HSE06 gives triclinic Y4AlIn3O12 [P-1, No. 2] a theoretical VBM–CBM gap of 4.71 eV.
HSEsol predicts that orthorhombic Co2Pd2Cu3 [Imm2, No. 44] (-1% [100] uniaxial strain) has a theoretical VBM–CBM gap of 0.00 eV.
r2SCAN+D3(BJ)-ATM predicts that rhombohedral In2Ga2AsSb3 [R-3m, No. 166] has a theoretical VBM–CBM gap of 0.00 eV.
r2SCAN gives tetragonal W2B [I4/mcm, No. 140] (-0.75% [001] uniaxial strain) a theoretical VBM–CBM gap of 0.00 eV. Experiment gives unstrained W2B (I4/mcm) a band gap of 0 eV (a metal, no gap).
PBEsol gives orthorhombic OsIn2 [Fddd, No. 70] (remark: doubtful: the gap is so narrow that the bands may be crossed or inverted) a theoretical VBM–CBM gap of 0.05 eV.
optB88-vdW predicts that 2H-YCuO2 (+2.4% isotropic strain within the (10-10) plane) has a theoretical VBM–CBM gap of 2.60 eV. As measured, unstrained YCuO2 (phase not stated) has an optical gap of 3.5 eV.
HSE06+D3 predicts that GeH2ClI [Pna21] has a theoretical VBM–CBM gap of 4.70 eV.
HSEsol gives Hf4CrC2N3 [I4mm] (on the lattice of Ti4CrC2N3) a theoretical VBM–CBM gap of 0.00 eV.